Simulation summary

Within PET-MAD-S 1.6+D3(BJ) (machine-learned potential), Po6Bi5AsSe3 in Cm is found to have a volume of 32.7 Å³ per atom.
RbAuCdS2 in Pcca was studied in PET-MAD-S 1.6 (machine-learned potential), where its volume equals 27.6 Å³ per atom. When RbAuCdS2 (Pcca) is measured, the volume is 27.03 Å³/atom (diffraction).
Within r2SCAN, Al4NP2As in Pmm2 is found to have a volume of 17.9 Å³ per atom.
Within PBEsol, Cu2GeTe3 in Imm2 is found to have a volume of 26.2 Å³ per atom.
Within PBEsol, Sr2NiAgAl4 in Pm is found to have a volume of 21.7 Å³ per atom.
Within PBEsol, InAl4As2Sb3 in Cm is found to have a volume of 27.7 Å³ per atom.
Within r2SCAN, Ta2RuCN2 in Pm is found to have a volume of 11.5 Å³ per atom.
AgInTe2 in P2_1 was studied in MACE-MPA-0 (machine-learned potential), where its volume equals 35.1 Å³ per atom. Measurements on AgInTe2 (I-42d) find a volume of 33.02 Å³/atom (diffraction).
CaScCu2Ge2 in P-3m1 was studied in PBEsol, where its volume equals 17.7 Å³ per atom.
Li2MnBr2Cl2 in Pmm2 was studied in MACE-MPA-0 (machine-learned potential), where its volume equals 22.7 Å³ per atom.
Within HSE06, Cs2Ti2TeSe3 in P1 is found to have a volume of 38.5 Å³ per atom.
Within PET-OMAD-S (machine-learned potential), NbPdSi in Pnma is found to have a volume of 14.8 Å³ per atom.
Within PBEsol, Lu3InO6 in R-3 is found to have a volume of 13.7 Å³ per atom.
Within r2SCAN, Sc6Al2O in Fm-3m is found to have a volume of 19.1 Å³ per atom.
Within r2SCAN, ordered SrS0.25Te0.75 in Cmmm is found to have a volume of 35.2 Å³ per atom.
Within r2SCAN, ZnP2 in Pna2_1 is found to have a volume of 19.7 Å³ per atom. Measurements on ZnP2 (P41212) find a volume of 19.99 Å³/atom (diffraction).